Simulation summary

Compound, Space group, System, Functional, Remark, Result, lab value
YGaP2, P3m1, -, DFT-PBEsol, doubtful, mean high-frequency relative permittivity 10.75, -
BaCoSO, Cmcm, +2.25% uniaxial strain along [010], DFT-PBEsol, -, DOS near EF (about ±0.2 eV) 0.642 states/eV per atom; max. atomic spin moment ms 2.200 μB; energy difference ΔE with respect to the unstrained lattice 1.919 meV/atom; uniaxial stress σ (positive in tension) 1.519 GPa, "unstrained BaCoSO (orthorhombic, BaZnSO type, Cmcm): ordered moment 3.017 μB (single crystal, for Co, 100 K, neutron Laue diffraction refinement)"
scheelite-type PbWO4, I41/a, at 6 GPa, r²SCAN+rVV10, -, CBM effective mass 0.97 m₀, -
KAg2PS4, I-42m, at 2 GPa, HSE06@PBE, -, calculated energy band gap 2.27 eV, "KAg2PS4 (I-42m) at ambient pressure: optical gap 2.92 eV (at an unstated temperature, from a Tauc plot)"
NdZn2Si2, I4/mmm, at 8 GPa, DFT (LDA), -, DOS near EF (about ±0.2 eV) 2.427 states/eV per atom; spin polarization around the Fermi energy 82.06 %; max. atomic spin moment ms 3.238 μB, -
NiCu2Zn, P4/mmm, -1.6% biaxial strain in the (001) plane, CHGNet 0.3.0 (machine-learned potential), -, V/N 11.8 Å³/atom, unstrained NiCu2Zn (P4/mmm): volume 12.01 Å³/atom (diffraction)
KCu2CoF7, C2/c, -, PBE+U, -, lattice parameter along the a axis 12.51 Å; unit-cell edge length b 7.317 Å; unit-cell parameter c 7.733 Å; lattice parameter β (conventional cell) 118.3 °, -
Pt2Si, I4/mmm, -, SevenNet-0 (machine-learned potential), doubtful, V/N 15.8 Å³/atom, volume 15.49 Å³/atom (diffraction)
A-type Lu2O3, P-3m1, -, revPBE+D3, -, V/N 13.0 Å³/atom, Lu2O3 (I213): volume 13.94 Å³/atom (diffraction)
Y2NBr3, Ibam, at 3 GPa, DFT-r2SCAN, -, first-shell Y bond distance (max.) 2.237 Å; volume change -4.834 %, -
Mg2ZnO3, P-3m1, -, DFT-PBE, -, static dielectric constant κ 15.4, -
calcite-type GaBO3, R-3c, -, DFT (LDA), doubtful, direction-averaged hole mass mh (harmonic mean) 1.409 m₀, -